{"formula": "B2 CoGa", "xc": "r2SCAN+rVV10", "volume [Å³/atom]": 11.4, "experiment": "volume = 11.92 Å³/atom (diffraction)"}
{"formula": "monoclinic ZnTeO4", "sg": "P2/c", "case": "(010) biaxial strain, ε = +3.6%", "xc": "hybrid DFT (HSE06)", "remark": "doubtful: two programs disagree under PBEsol", "calculated band gap [eV]": 2.62}
{"formula": "hexagonal YLaNi4Ga2", "sg": "P-6m2", "xc": "DFT (PBEsol)", "remark": "without LO-TO splitting", "highest zone-center phonon [cm-1]": 254}
{"formula": "TiGaSi", "sg": "Cmcm", "xc": "SevenNet-0 (machine-learned potential)", "shear modulus (Hill average) [GPa]": 44.86, "Young's modulus (Hill average) [GPa]": 119.9, "Poisson's ratio (Hill average)": 0.337, "longitudinal speed of sound in a polycrystal [km/s]": 5.854, "transverse speed of sound in a polycrystal [km/s]": 2.903, "elastic Debye temperature [K]": 392.1}
{"formula": "Hf2Ru", "sg": "P-3m1", "xc": "HSE12", "density of states within about 0.2 eV of the Fermi level [states/eV per atom]": 0.850}
{"formula": "RbSnInBr2Cl4", "sg": "C2", "xc": "DFT (PBEsol)", "mean distance from Cl to its 2 nearest neighbours [Å]": 2.676, "mean distance from Br to its 2 nearest neighbours [Å]": 2.833}
{"formula": "TiMoReS6", "sg": "Cm", "case": "at 1.5 GPa", "xc": "r2SCAN+D3(BJ)", "lattice constant a [Å]": 15.03, "lattice constant b [Å]": 3.175, "lattice constant c [Å]": 6.966, "density [g/cm³]": 5.552, "mean distance to the nearest neighbour [Å]": 2.380, "shortest distance from Ti to its first shell of neighbours [Å]": 2.379}
{"formula": "trigonal YGa2Ge2", "sg": "P-3m1", "case": "lattice parameters set to YAl2Ge2 values", "xc": "PBEsol+SOC", "density of states within about 0.2 eV of the Fermi level [states/eV per atom]": 0.357}
{"formula": "orthorhombic Mo4Pt3Ir", "sg": "Cmm2", "xc": "rev-vdW-DF2", "density of states within about 0.2 eV of the Fermi level [states/eV per atom]": 0.587}
{"formula": "monoclinic MgSi", "sg": "P2_1/m", "xc": "r2SCAN+D3(BJ)", "density of states within about 0.2 eV of the Fermi level [states/eV per atom]": 0.195, "mean Fermi velocity [10⁵ m/s]": 7.038}
{"formula": "cubic MoFeCoPb", "sg": "F-43m", "xc": "PET-OMat-S (machine-learned potential)", "lowest optical phonon at the zone centre (negative if imaginary) [cm⁻¹]": 96.84}
{"formula": "orthorhombic Na2MgCl4", "sg": "Cmmm", "xc": "DFT (PBEsol)", "mean electronic relative permittivity": 2.516, "long-wavelength refractive index (mean over directions)": 1.586, "experiment": "Na2MgCl4 (Pbam): refractive index = 1.579 (at 589 nm, least principal value)"}
{"formula": "Y2Co3Ge", "sg": "R-3m", "xc": "PET-OMat-S (machine-learned potential)", "bulk modulus [GPa]": 119}
{"formula": "monoclinic Ga3BN2As2", "sg": "Cm", "xc": "PET-MAD-S 1.6 (machine-learned potential)", "remark": "without LO-TO splitting", "highest zone-center phonon [cm-1]": 777}
{"formula": "rhombohedral Sn3S2SeTe3", "sg": "R3", "xc": "rVV10", "lowest optical phonon at the zone centre (negative if imaginary) [cm⁻¹]": 39.62}
{"formula": "hexagonal VTe2", "sg": "P-6m2", "case": "lattice parameters set to MoTe2 values", "xc": "r2SCAN+rVV10", "magnetic moment [μB/atom]": 0.33}
{"formula": "tetragonal NaLiSrSiO4", "sg": "I-4", "case": "(001) biaxial strain, ε = -1%", "xc": "r2SCAN+D4", "lowest optical phonon at the zone centre (negative if imaginary) [cm⁻¹]": 155.4, "mean electronic relative permittivity": 2.818, "long-wavelength refractive index (mean over directions)": 1.679, "birefringence (extraordinary less ordinary index)": 0.022}
{"formula": "tetragonal Mg3BN3", "sg": "P4/mmm", "xc": "hybrid DFT (HSE06)", "calculated band gap [eV]": 1.25}
{"formula": "monoclinic ScTaO4", "sg": "C2/m", "xc": "r2SCAN+D3(BJ)", "mean electronic relative permittivity": 4.054, "long-wavelength refractive index (mean over directions)": 2.014}
{"formula": "monoclinic Sc2CuPdAl2", "sg": "C2/m", "xc": "SevenNet-0 (machine-learned potential)", "remark": "without LO-TO splitting", "highest zone-center phonon [cm-1]": 396}
{"formula": "Cs2LiAlCl6", "sg": "Fm-3m", "case": "on the lattice of Cs2LiScCl6", "xc": "evGW@r2SCAN", "calculated smallest direct gap [eV]": 7.442}
{"formula": "Bi2Te2O7", "sg": "C2/m", "xc": "hybrid DFT (HSE06)", "calculated smallest direct gap [eV]": 4.165}
{"formula": "tetragonal NiCuIn4", "sg": "I422", "xc": "DFT (PBEsol)", "remark": "doubtful", "density of states within about 0.2 eV of the Fermi level [states/eV per atom]": 0.439}
{"formula": "SrInP", "sg": "P3m1", "xc": "DFT (r2SCAN)", "formation energy [eV/atom]": -0.83}